[HSEsol] zinc-blende SiGe, uniaxial ε_[110] = +1%, ε⊥ = 0: calculated band gap = 0.99 eV [experiment: Si0.5Ge0.5 (alloy, amorphous): optical gap 1.43 eV (film, hydrogenated a-Si,Ge:H, about 50 at.% Ge, magnetron sputtered, Tauc plot)]
[hybrid DFT (HSE06)] tetragonal Mn1 Pt8 (I4/mmm, tetragonal), under +6.75% shear between [100] and [001]: calculated band gap = 0.00 eV
[AM05] Ta2Ag (I4/mmm): calculated band gap = 0.00 eV
[HLE17] 2H-ScCuO2, -2% uniaxial deformation along [1-100]: calculated band gap = 2.94 eV [experiment: unstrained ScCuO2 (phase not stated): optical gap 3.3 eV]
[hybrid DFT (HSE06)] SrRh2Sn2 (I4/mmm), on the lattice of SrAg2Sn2: calculated band gap = 0.00 eV
[HSE12s] Pt3TeS2Se3 (Cm), -2% uniaxial strain along [010]: calculated band gap = 0.24 eV
[hybrid DFT (HSE06)] orthorhombic Au1 Cs1 K1 P1 (Ama2, orthorhombic), constrained to the RbKAuP lattice: calculated band gap = 1.64 eV
[mBEEF] orthorhombic O4 Pt1 Sn1 (Cmmm, orthorhombic) (remark: doubtful: the gap is so narrow that the bands may be crossed or inverted): calculated band gap = 0.04 eV
[r2SCAN+SOC] monoclinic Ge2 S5 Te1 Zr1 (Cm, monoclinic): calculated band gap = 0.69 eV
[r2SCAN+SOC] tetragonal La2 Pt1 Se1 (P4/mmm, tetragonal): calculated band gap = 0.00 eV
[hybrid DFT (HSE06)] cubic Te1 Zn1 (F-43m, cubic): calculated band gap = 2.22 eV [experiment: band gap 2.2 eV (cubic, 298 K)]
[HSE03] trigonal In1 Si1 Te3 (P-31m, trigonal), +2.4% equibiaxial strain in (0001), other strain components zero: calculated band gap = 0.87 eV
[hybrid DFT (HSE06)] CdHgS2 (I-42d): calculated band gap = 1.21 eV
[hybrid DFT (HSE06)] rhombohedral O2 Sr1 Zn1 (R-3m, rhombohedral), (0001) plane strained biaxially by +1.2%: calculated band gap = 3.78 eV [experiment: O2 Sr1 Zn1 (Pnma): band gap 3.95 eV (nanostructure, optical absorption edge)]
[DFT (r2SCAN)] tetragonal Ag1 Ti4 Zn1 Zr6 (I4/mmm, tetragonal): calculated band gap = 0.00 eV
[hybrid DFT (HSE06)] β-MoGe2 (I4/mmm), +0.8% uniaxial strain along [001]: calculated band gap = 0.00 eV [experiment: unstrained MoGe2 (phase not stated): band gap 0 eV (metallic, no gap)]
[TM] La3MgN (P4/mmm), on the lattice of La3ZnN: calculated band gap = 0.00 eV
[DD-r2SCANH] monoclinic O1 Rb2 Se2 Zn2 (C2/m, monoclinic), uniaxial ε_[100] = +2%, ε⊥ = 0: calculated band gap = 3.79 eV
[hybrid DFT (HSE06)] orthorhombic Cu3 Sc2 Ti1 (Cmmm, orthorhombic), constrained to the Sc2TiPd3 lattice: calculated band gap = 0.00 eV
[HSE12] monoclinic Nb1 Ru3 Ta1 W1 (Pm, monoclinic): calculated band gap = 0.00 eV
[WC] trigonal La1 Lu1 O6 Sc2 (P3m1, trigonal), constrained to the LaY2LuO6 lattice: calculated band gap = 3.18 eV
[MGGAC] Ga2AlPAs2 (Imm2): calculated band gap = 2.16 eV
[DFT (r2SCAN)] NbCo (P2/m): calculated band gap = 0.00 eV
[DFT (LDA)] monoclinic As1 Mg4 N6 P1 (Cm, monoclinic): calculated band gap = 3.10 eV
[optB88-vdW] tetragonal Ge1 Ir2 Ni2 Si1 (P4mm, tetragonal): calculated band gap = 0.00 eV
[DFT-PBEsol] trigonal Al1 As2 In5 P4 (P3m1, trigonal), +2.4% equibiaxial strain in (0001), other strain components zero: calculated band gap = 0.27 eV
[hybrid DFT (HSE06)] In3GaAsPSb2 (Cm), -1.5% biaxial strain in the (001) plane, other dimensions held: calculated band gap = 0.19 eV
[DFT-PBEsol] triclinic Fe1 N4 (P-1, triclinic): calculated band gap = 0.00 eV
[r2SCAN+rVV10] D022 VPd3 (I4/mmm), +4.5% shear strain between [100] and [001]: calculated band gap = 0.00 eV
[HSE06+D3(BJ)] AlInSi2S6 (Cm), +2.4% uniaxial strain along [100], other dimensions held: calculated band gap = 1.87 eV
[DFT (r2SCAN)] orthorhombic Ge3 Pb1 Si1 (Imm2, orthorhombic), -3% uniaxial deformation along [010]: calculated band gap = 0.00 eV
[DFT-PBEsol] hexagonal F2 Sr1 (P-62m, hexagonal): calculated band gap = 6.82 eV